DFT results

compound	space group	case	functional	bulk modulus B [GPa]	measured
cubic boron monophosphide	-	-	DFT (PBE)	162	bulk modulus 173 GPa
rhombohedral RbO3Cl	R3m	-	DFT (PBEsol)	15	-
tetragonal dinickel boride	I4/mcm	-	PET-OMAD-S (machine-learned potential)	265	bulk modulus 236.8 GPa (powder, high-pressure X-ray diffraction)
tetragonal potassium dichloroargentate(I)	P4/mmm	-	DFT (PBEsol)	32	-
zinc-blende CdTe	F-43m	-	DFT (PBEsol)	42	bulk modulus 42 GPa (zincblende)
hcp hafnium metal	-	-	DFT (PBEsol)	115	bulk modulus 109 GPa (hcp, polycrystal, 298 K)
RhTe	P63/mmc	-	DFT (PBEsol)	146	-
cubic HfCu2Al	Fm-3m	using the TiCu2Al cell parameters	DFT-LDA	237	-